First-principles data

PET-OMAD-S (machine-learned potential) run on Ta-Ir compound TaIr (I41/amd, No. 141), Nb_{Ta} center, 1 in 18 finished: substitution energy = 0.15 eV
r2SCAN+rVV10 run on Na2CrF4 (P21/c), (010) surface, 14.0 Å film finished: net spin moment = 0.57 μ_B/atom
r²SCAN run on SrLa2SnO6 (P21/c), In substituting for Sn, 1 in 4 finished: a-axis lattice constant = 9.115 Å, length of lattice vector b = 5.699 Å, unit cell dimension c = 6.028 Å, mean dopant–neighbour distance over the 6 closest atoms = 2.208 Å, change in average atomic volume = -0.096 %
GGA-PBEsol run on Ti-Al compound TiAl3, film with its surfaces parallel to the (111) planes, about 11 Å thick finished: density of states within about 0.2 eV of the Fermi energy = 0.386 states/eV per atom
r²SCAN run on B5Ga2P6Sb (R3m, No. 160), V_{Ga}^× center (4-fold site), 42-atom cell finished: mean outward NN displacement Δr around the defect = -0.256 Å, max. displacement of host atoms = 0.349 Å
GGA-PBEsol run on Co-Cu-Al compound Co2Cu4Al (Cm, No. 8) finished: net spin moment = 0.41 μ_B/atom
GGA-PBEsol run on Cu9Al4 (P-43m), neutral Al vacancy (11-fold site), 52-atom cell, Al-rich (remark: doubtful) finished: formation energy E_f = 2.39 eV
ωB97X run on Bi2O2S3Sr2 (C2/m, No. 12), P_{O} center, 1 in 6 finished: calculated largest gap near E_F = 5.732 eV, calculated E_LUMO − E_HOMO = 5.732 eV, net magnetic moment of the simulation cell (spin only) = 1 μ_B, highest spin moment of any atom = 0.370 μ_B
r²SCAN run on GeSnTe2, 2D sheet finished: calculated largest gap near E_F = 1.090 eV, calculated E_LUMO − E_HOMO = 1.090 eV
HSE run on η-CCr3Nb3, Ti_{Cr} center (6-fold site), 1 in 12 finished: substitution energy = -0.80 eV
HSE run on sodium cadmium arsenide NaCd4As3 (R-3m, No. 166), Hg_{Cd} center (3-fold site), 1 in 16 (remark: doubtful: it includes the strain energy of another functional's geometry) finished: substitution energy = 0.35 eV
optB88-vdW run on WAlN2 (P3m1), (11-20) surface, 4.5 Å film (remark: doubtful: it includes the strain energy of another functional's geometry) finished: surface formation energy = 2.01 J/m²
HSE run on magnesium cadmium zinc sulfide Mg2CdZnS4 (Cm, No. 8), (010) slab, 8.0 Å film finished: EA = 3.20 eV
r2SCAN+rVV10 run on MnFe2CoNi8 (P4/mmm), neutral Ni vacancy (site 1 of 3), 48-atom cell (remark: doubtful: the cells may be in different spin or electronic states, so their differences needn't come from the stated change) finished: density of states within about 0.4 eV of the Fermi energy = 0.573 states/eV per atom, spin polarization around the Fermi energy = -49.28 %, net magnetic moment of the simulation cell (spin only) = 68.49 μ_B
mTASK run on I4MoO (P1, No. 1) finished: density of states within about 0.4 eV of the Fermi energy = 0.398 states/eV per atom
MACE-MPA-0 (machine-learned potential) run on OII-HfO2, Ti_{Hf} center, 1 in 16 finished: substitution energy = 2.08 eV
HISS run on tin selenide SnSe (P21/m, No. 11), 2D sheet, 2 layers (remark: doubtful: the cells may differ in a second way, such as a distortion that only some of them made, so their differences needn't come from the stated change) finished: EA = 3.38 eV [expt.: SnSe (orthorhombic (GeS-type, Pnma)): electron affinity = 4.03 eV ((100) face, photoemission plus optical absorption)]
HISS+SOC run on Cl4Cs2O2Ru(100) slab (I4/mmm, No. 139), 7.2 Å film finished: ionization potential = 8.32 eV
HSE run on CoIS (C2/m, No. 12), 2D sheet, 2 layers finished: EA = 4.19 eV
AM05 run on zirconium nickel antimonide Zr2Ni2Sb (P4/mbm, No. 127), (100) slab, 10.2 Å film (remark: doubtful: it includes the strain energy of another functional's geometry) finished: surface formation energy = 1.96 J/m²
LDA run on BiGaO3 (R-3), S substituting for O, 1 in 24 (remark: doubtful: it relaxed to a cell whose proportions differ from the given one's by over 8%) finished: calculated largest gap near E_F = 2.462 eV, calculated E_LUMO − E_HOMO = 2.462 eV
mTASK run on strontium nickel oxide SrNi4O8 (R-3m, No. 166) finished: density of states within about 0.4 eV of the Fermi energy = 0.282 states/eV per atom, spin polarization around the Fermi energy = -7.26 %, highest spin moment of any atom = 1.757 μ_B
HSE06+D3(BJ) run on hafnium sulfide HfS3 (P21/m, No. 11), Ir_{Hf} center, 25% Ir (remark: doubtful) finished: calculated largest gap near E_F = 0.994 eV [expt.: undoped HfS3 (ZrSe3 type, P21/m): optical gap = 1.95 eV (diffuse reflectance spectroscopy)]
r2SCAN-L run on Sc6Rh5Ge (Immm), neutral Rh vacancy (site 1 of 3), 24-atom cell finished: density of states within about 0.4 eV of the Fermi energy = 0.513 states/eV per atom